First-principles data

Q: What does GGA-PBEsol give for the Ta-Nb-W compound Ta₃NbW₈ in No. 8?
A: The average volume per atom is 16 Å^3/atom.

Q: What does HSEsol give for the (101̄0) face of tantalum molybdenum nitride TaMo₂N₃ in No. 162 (thickness t = 4.3 Å) (remark: doubtful: it includes the strain energy of another functional's geometry)?
A: The surface energy per unit area is 3.1 J m-2.

Task: estimate the r2SCAN+rVV10 result for the (010) surface of Co3Si in Cmcm (11.0 Å film).
Answer: electron work function 4.9 eV

Task: estimate the GGA-PBEsol result for the (101̄0) face of Sc-Pd-Ga compound ScPdGa in No. 189 (thickness t = 6.3 Å).
Answer: DOS near E_F (about ±0.2 eV) 1.007 states/eV per atom

Q: What does DFT-LDA give for the (110) face of Ti-Nb-Mo compound TiNb₂Mo in No. 225 (thickness t = 4.5 Å)?
A: The DOS near E_F (about ±0.2 eV) is 1.442 states/eV per atom.

Q: What does HSE give for the (010) Ge₃O₄ surface in No. 55 (thickness t = 20.9 Å)?
A: The ionization energy is 6.1 eV.

Q: What does r2SCAN+rVV10 give for the Ta-Ti-Nb-Zn compound TaTiNb₂Zn₁₂ in No. 139?
A: The average volume per atom is 15 Å^3/atom.

Q: What does r²SCAN give for substitutional Al (Al_Fe) in γ-Fe (1-in-27 replacement)?
A: The energy of substitution is -0.9 eV.

Task: estimate the r²SCAN result for a two-dimensional structure of Bi₂Sc₂Sb₂Te₉.
Answer: ionization energy 5.3 eV

Q: What does r2SCAN+SOC give for a neutral Bi vacancy (V_Bi) in Zr-Ru-Bi compound Zr₆RuBi₂ in No. 157 (27-atom simulation cell)?
A: The DOS near E_F (about ±0.4 eV) is 0.950 states/eV per atom.

Q: What does GGA-PBEsol give for AlGa7C6 in Pm (remark: doubtful: it relaxed to a cell whose proportions differ from the given one's by over 8%)?
A: The formation energy per atom is 0.4 eV per atom.

Q: What does GGA-PBEsol give for Mg substituting for Na in Cs2NaCoF6 in R-3m (1 in 4)?
A: The net spin magnetic moment per cell is 15 Bohr magnetons and the maximum local spin moment is 3.045 Bohr magnetons.

Task: estimate the vdW-DF result for a neutral P vacancy (V_P) (site 1 of 4) in GaIn₇P₄As₄ in No. 160 (48 atoms per supercell, pure elements as reference) (remark: doubtful: it includes the strain energy of another functional's geometry).
Answer: E_form 1.8 eV

Q: What does HSE12 give for NiCs₂Po₂ in No. 71?
A: The electron effective mass m* is 0.58 m_e.

Q: What does HSE give for neutral Mn on the Ca site (Mn_Ca) in a sheet of calcium manganese bromide Ca₂MnBr₆ (27 atoms per supercell, pure elements as reference)?
A: The E_form is 2.8 eV.

Task: estimate the r²SCAN result for a neutral Ti vacancy (V_Ti) (site 3 of 4) in titanium telluride Ti₃Te₅ in No. 2 (32-atom simulation cell).
Answer: avg. 1NN radial relaxation around the defect (+ outward, − inward) -0.069 Å and maximum displacement of a host atom from its unrelaxed position 0.194 Å

Task: estimate the r2SCAN+rVV10 result for a two-dimensional structure of Bi₂SSeI₂ in No. 6 (thickness 1 layer).
Answer: electron effective mass m* 0.28 m_e

Q: What does HSE give for the Ta-Ir-Cu compound TaIrCu₄ in No. 216?
A: The DOS near E_F (about ±0.4 eV) is 0.165 states/eV per atom.

Task: estimate the PBEsol+D3(BJ) result for an As substitutional on N (As_N) (site 2 of 3) in In₄N₃P in No. 6 (1-in-12 replacement) (remark: doubtful: it includes the strain energy of another functional's geometry).
Answer: energy of substitution 0.7 eV

Task: estimate the PBEsol+DMFT result for the (100) face of titanium manganese oxide TiMnO₄ in No. 119 (thickness t = 3.7 Å).
Answer: long-time d-shell moment in the paramagnet (maximum over sites) 2.893 Bohr magnetons and largest instantaneous d-shell magnetic moment 3.117 Bohr magnetons

Q: What does DFT-LDA give for a neutral As vacancy (V_As) in MgCa₂PAs in No. 36 (30-atom simulation cell) (remark: doubtful: a missing or small moment may come from starting with too little spin, or none)?
A: The net spin magnetic moment per cell is 0.000 Bohr magnetons and the maximum local spin moment is 0.000 Bohr magnetons.

Q: What does LAK give for LaOAt in No. 129?
A: The electron effective mass m* is 0.83 m_e.

Task: estimate the HSE result for the titanium vanadium tungsten silicide TiV₂WSi₈ in No. 3.
Answer: DOS near E_F (about ±0.4 eV) 0.262 states/eV per atom

Task: estimate the r²SCAN result for Cu substituting for Sn in SnZrCl6 in R-3 (1 in 4).
Answer: net spin magnetic moment per cell 1 Bohr magnetons and maximum local spin moment 0.576 Bohr magnetons

Task: estimate the HSE06+D3(BJ) result for a neutral I vacancy (site 3 of 3) in Mg2BrI3 in Pm (24-atom cell).
Answer: calculated width of the largest electronic gap close to E_F 2.498 eV, calculated energy of the lowest unoccupied state relative to the highest occupied state 1.114 eV, net spin magnetic moment per cell 1 Bohr magnetons and maximum local spin moment 0.041 Bohr magnetons

Task: estimate the PET-MAD-S 1.6 (machine-learned potential) result for the Sr-Mg-Cu-Sn compound SrMg₂Cu₂Sn₂ in No. 166 (remark: without LO-TO splitting).
Answer: highest-frequency Γ mode without LO–TO splitting 275 cm^-1

Q: What does GGA-PBEsol give for a Nb substitutional on Bi (Nb_Bi) in strontium bismuth oxide SrBi₂O₆ in No. 162 (doped with 25% niobium) (remark: doubtful: two programs disagree under PBEsol)?
A: The median ħω of optical transitions is 6.743 eV.

Task: estimate the MACE-MPA-0 (machine-learned potential) result for a neutral P vacancy (V_P) (site 3 of 3) in Ga₈NP₇ in No. 146 (32 atoms per supercell, pure elements as reference).
Answer: E_form 1.1 eV

In the lab, KLaS2 (R-3m) shows a band gap of 3.82 eV (doped, band edge in photoluminescence excitation).
Task: estimate the HSE result for the (112̄0) face of potassium lanthanum sulfide KLaS₂ in No. 166 (thickness t = 4.2 Å).
Answer: calculated band gap E_g 3.8 eV

Task: estimate the r²SCAN result for a neutral Al vacancy (V_Al) (site 1 of 3) in Co-Pt-Al compound Co₄PtAl₅ in No. 123 (40-atom simulation cell).
Answer: DOS near E_F (about ±0.4 eV) 0.387 states/eV per atom

Q: What does PET-OMat-S (machine-learned potential) give for Ga₃B₁₅P₁₆O₂ in No. 143 (well-separated dopants) (remark: doubtful: the cells may differ in a second way, such as a distortion that only some of them made, so their differences needn't come from the stated change)?
A: The E_int of the pair (< 0 for attraction) is -1.410 eV.

Task: estimate the N12 result for a two-dimensional structure of CdPbBr₂I₂ in No. 12 (thickness 1 layer).
Answer: electron effective mass m* 0.77 m_e